DFT results

Ni2MnSe3 (P21/m) was studied in r²SCAN+rVV10, where its volume equals 18.9 Å³ per atom.

A randomly mixed alloy of Co21GaTiB6 (Fm-3m) was studied in r2SCAN meta-GGA, where its volume equals 9.7 Å³ per atom.

Within r²SCAN+rVV10, kawazulite (Bi2Te2Se) is found to have a volume of 33.1 Å³ per atom.

When LaS2 (Pnma) is measured, the volume is 22.93 Å³/atom (diffraction). monoclinic LaS2 was studied in r2SCAN meta-GGA, where its volume equals 23.4 Å³ per atom.